DFT results

HfVS<sub>4</sub>, atomically thin sheet by PBE => net magnetic moment μ 0.00 Bohr magnetons per atom
luberoite (Pt<sub>5</sub>Se<sub>4</sub>), -4.5% (001) biaxial strain by rSCAN => DOS within ~0.4 eV of E<sub>F</sub> 0.280 states/eV per atom
La2GaScO6 (P4/mmm), at 5 GPa by LDA => V/N 11.7 Å^3/atom
Be<sub>2</sub>RuPt (#123), under 2 GPa pressure by PBEsol (remark: without LO-TO splitting) => highest optical phonon frequency at Γ 510 cm^-1
NbSi<sub>2</sub>CGe<sub>2</sub> (#156) by PBE => DOS within ~0.2 eV of E<sub>F</sub> 0.392 states/eV per atom
Fe<sub>2</sub>CoNi (#51), +3% (010) biaxial strain by SevenNet-l3i5 (machine-learned potential) => elastic strain energy 8.121 meV/atom, average of the two in-plane principal stresses (tension taken as positive) 2.671 GPa
barium monoferrite (BaFe<sub>2</sub>S<sub>4</sub>) by r2SCAN (remark: doubtful) => average electron effective mass 3.17 m_0
FePt<sub>3</sub>B<sub>4</sub> (#6) by optB88-vdW => net magnetic moment μ 0.09 Bohr magnetons per atom
chromium(III) chloride, atomically thin sheet by HSE06 => calculated electronic band gap 4.11 eV
sodium lanthanum titanate (#121), -1.2% (001) biaxial strain by SevenNet-0 (machine-learned potential) => V/N 11.6 Å^3/atom
Fe3NiB4 (Pm), +2.4% biaxial strain in the (010) plane by optB88-vdW => DOS within ~0.2 eV of E<sub>F</sub> 0.583 states/eV per atom, degree of spin polarisation around E<sub>F</sub> -54.18 %, largest single-site spin moment (m<sub>max</sub>) 1.096 Bohr magnetons
ordered In<sub>0.75</sub>Al<sub>0.25</sub>N (#6), +1.5% (001) biaxial strain by r2SCAN => V/N 14.4 Å^3/atom
Co<sub>3</sub>Cu<sub>2</sub> (#164), [0001] axis strained uniaxially by +3.6% by PBEsol (remark: doubtful) => elastic strain energy 12.27 meV/atom
lead carbonate (#160) by PBE (remark: without LO-TO splitting) => highest optical phonon frequency at Γ 1337 cm^-1; vs measured: PbCO3 (Pnma): highest zone-centre phonon = 1477 cm⁻¹ (298 K, Raman spectroscopy)
BaSnN<sub>2</sub>C<sub>2</sub>S<sub>2</sub>Cl<sub>2</sub> (#6) by PBEsol => average Sn-site bond length (11 nearest neighbors) 3.093 Å
vanadium nitride (#225), in the NbN lattice by PBE => mean carrier speed at the Fermi energy 2.677 10⁵ m/s, degree of spin polarisation around E<sub>F</sub> 56.75 %, largest single-site spin moment (m<sub>max</sub>) 1.089 Bohr magnetons
CsNiSiO<sub>4</sub> (#159) by PBE+U => V/N 17.0 Å^3/atom
KBiTi2O6 (C2/m) by PBE => average Ti-site bond length (5 nearest neighbors) 1.926 Å
ordered Ga<sub>0.5</sub>Al<sub>0.5</sub>As (#115), in the GaAlP<sub>2</sub> lattice by LDA => mean NN distance 2.347 Å, average As-site bond length (4 nearest neighbors) 2.347 Å
PbLaNi<sub>2</sub>S<sub>6</sub> (#225) by PBE => enthalpy of formation -0.57 eV per atom
InGa5P6 (P3m1) by PBEsol => transverse wave speed c<sub>T</sub> in a polycrystalline solid 3.326 km s⁻¹, Debye temperature derived from elastic moduli 399.2 K
BeZnSe<sub>2</sub> (#156), under +4.5% shear between [1-100] and [0001] by HSE06@PBE => calculated electronic band gap 3.31 eV
barium titanate (#38), +0.5% (001) biaxial strain by LDA => calculated electronic band gap 2.29 eV; vs measured: unstrained BaTiO3 (tetragonal perovskite): band gap = 3.2 eV (approximate value)
CsCl-type SiCo (Pm-3m) by PBEsol (remark: doubtful) => mean carrier speed at the Fermi energy 2.449 10⁵ m/s